Calculated properties

formula, symmetry, system, functional, result, expt.
orthorhombic Ga2In2AsP3, #25, -, PBEsol0, theoretical lowest direct bandgap 2.096 eV, -
SiS2, Pna21, +0.75% biaxial strain in the (001) plane, HSE, theoretical lowest direct bandgap 4.342 eV; strain energy per atom 0.509 meV atom⁻¹; average of the two in-plane principal stresses (tension taken as positive) 0.476 GPa, -
trigonal Al3As2Sb, #156, -, r2SCANh, theoretical lowest direct bandgap 1.649 eV, -
Sr4Mg2BiAsSb2, Pm, -, DFT-LDA, theoretical lowest direct bandgap 0.672 eV, -
Ga2SSe2, Imm2, +1% biaxial strain in the (001) plane, HSE, theoretical lowest direct bandgap 2.440 eV, -
cubic Ru2ZrSi, #225, "-3% [001] uniaxial strain, lateral dimensions fixed", HSE, theoretical lowest direct bandgap 0.758 eV, -
Pb2Cd2S3Te, Cm, "+1.6% uniaxial strain along [010], other dimensions held", HSE, theoretical lowest direct bandgap 1.773 eV; strain energy per atom 2.135 meV atom⁻¹; tension-positive uniaxial stress 1.599 GPa, -
scheelite lutetium orthovanadate, -, -, HSE12s, theoretical lowest direct bandgap 4.750 eV, LuVO4 (I41/amd): band gap = 3.87 eV (luminescence excitation spectra)
monoclinic GaIn4YN6, #12, -, optPBE-vdW, theoretical lowest direct bandgap 0.181 eV, -
MgCdSeS, Pmm2, -1.5% biaxial strain in the (001) plane, HSE03, theoretical lowest direct bandgap 1.706 eV; strain energy per atom 4.109 meV atom⁻¹; average of the two in-plane principal stresses (tension taken as positive) -2.180 GPa, -
chalcopyrite silver gallium sulfide, #122, under biaxial strain of -1.5% in the (001) plane, DD-r2SCANH, theoretical lowest direct bandgap 2.616 eV, unstrained AgGaS2 (I-42d): band gap = 2.73 eV
tetragonal Cu2BeCl4, #121, P = 8 GPa, r²SCAN, theoretical lowest direct bandgap 3.043 eV, -
triclinic H2SeCl, #1, -, r2SCAN0, theoretical lowest direct bandgap 4.704 eV, -
monoclinic gallium oxide, -, -, DD-r2SCANH, theoretical lowest direct bandgap 5.514 eV, "smallest direct gap = 4.9 eV (β, ARPES)"
rhombohedral Zn4MgSe2Te3, #160, "+2% [1-100] uniaxial strain, lateral dimensions fixed", AM05, theoretical lowest direct bandgap 0.531 eV, -
trigonal AlInScN3, #156, P = 8 GPa, r²SCAN, theoretical lowest direct bandgap 2.689 eV, -